Calculated properties

compound  symmetry  case  functional  remark  theoretical smallest direct gap [eV]  lab value
SiC  Amm2  +2% biaxial strain in the (001) plane  LDA  -  0.289  unstrained SiC (3C, F-43m): smallest direct gap 6.0 eV (298 K)
GaAlSb2  R3m  -  PBE0@PBE  -  1.096  -
rhombohedral SbI3  R-3  +1% biaxial strain in the (0001) plane  HSE06@PBE  -  2.556  unstrained SbI3 (R-3): band gap 2.2 eV
Li2TaNbS6  R3  +1% biaxial strain in the (0001) plane  PBE  -  0.997  -
GaLuO3  R3  -  r2SCAN  -  3.831  -
Mo2SeTe3  P3m1  -0.75% biaxial strain in the (0001) plane  HSE06@PBE  -  1.521  -
Cs<sub>2</sub>TiCl<sub>3</sub>Br<sub>3</sub>  R3m  4.5 GPa  HSE06  -  2.595  -
SnGeSi<sub>6</sub>O<sub>16</sub>  C2  +2% (010) biaxial strain, out-of-plane dimension fixed  PBE  -  3.938  -
ScInO3  R3c  -2.4% biaxial strain in the (0001) plane  PBEsol  -  2.989  -
La2Se2HI  Pmm2  -  PBE+D3(BJ)  -  0.561  -
Ge  Cmcm  -  HSEsol  doubtful: the step to a band edge, which was taken from another method's bands, may not hold here  0.739  -
B1 sodium bromide  -  (001) biaxial strain, ε = -2.4%  GW (G0W0@PBE)  -  6.847  unstrained NaBr (Fm-3m): band gap 7.1 eV